First-principles data

At the r²SCAN level, the (103) surface of MoRh2 [Pnma] shows a work function of 4.7 eV.
At the r2SCAN+rVV10 level, the (001) surface of orthorhombic ZrSrO3 [Pnma] shows a surface energy of 1.5 J/m².
At the r²SCAN level, rhombohedral ScBiS3 [R3c] shows a maximum directional lattice thermal conductivity at 300 K from the Boltzmann transport equation with r2SCAN of 2.55 W/mK.
At the Meep, on r2SCAN+rVV10 level, rhombohedral Sb4TeS2 [R-3m] shows a 193 nm extinction ratio as a wire-grid polarizer of 10.4 dB and a wire-grid transmittance T at λ = 193 nm of 25 %.
At the r²SCAN level, tetragonal Si2BP [I-42d] shows a calculated density of 2.68 g/cm³, a formation energy with respect to competing phases of 36 meV per atom and an atomization energy per atom of 4.93 eV per atom.
According to r²SCAN, Sc3GeAs2 [Immm] has a volume of 21 Å³/atom.
At the Boltzmann equation in the hybrid HSE06 level, monoclinic Be2MgTe3 [Cc] (temperature: 300) shows a direction-averaged lattice thermal conductivity κ_lat at 300 K from the HSE06 phonon BTE of 16.18 W/mK, a lattice thermal conductivity along the least conductive direction at 300 K (BTE, HSE06) of 15.44 W/mK, a ratio of κ_L along the most conductive direction to that along the least conductive at 300 K (Boltzmann transport, HSE06) of 1.08 and an average fractional linewidth Γ/ω at T = 300 K from the HSE06 phonon BTE of 0.51 %.
According to r2SCAN+rVV10, cubic In5Se8 [F-43m] has a ΔE_f of -0.6 eV per atom.
According to r²SCAN, tetragonal HfGeS [P4/nmm] has a magnetic moment of 0.0 Bohr magnetons per atom.
According to r²SCAN, cubic Cu6DyO8Cl [Fm-3m] has a shear modulus G of 55 GPa and an E-modulus of 148 GPa.
According to r²SCAN, tetragonal Nb2NiO6 [P42/mnm] has a volume of 11 Å³/atom. Experimentally, Nb2NiO6 (Pbcn) has a volume of 11.09 Å³/atom (diffraction).
At the r²SCAN level, cubic NiSc [Pm-3m] shows a volume of 16 Å³/atom. Measurements on it find a volume of 15.94 Å³/atom (diffraction).
At the HSE level, trigonal ordered Cd0.125Zn0.875O [P3m1] shows a magnetic moment of 0.0 Bohr magnetons per atom.
According to r2SCAN+rVV10, CoSb3 skutterudite has a volume of 23 Å³/atom. In experiments on it, the volume is 23.69 Å³/atom (diffraction).
At the r²SCAN level, calcite-type InBO3 shows a magnetic moment of 0.0 Bohr magnetons per atom.
At the DD-r2SCANH with spin-orbit coupling level, tetragonal CaZrAs2O8 [I-4m2] shows a DD-r²SCANH direct–fundamental gap difference E_g,dir − E_g of 0.00 eV.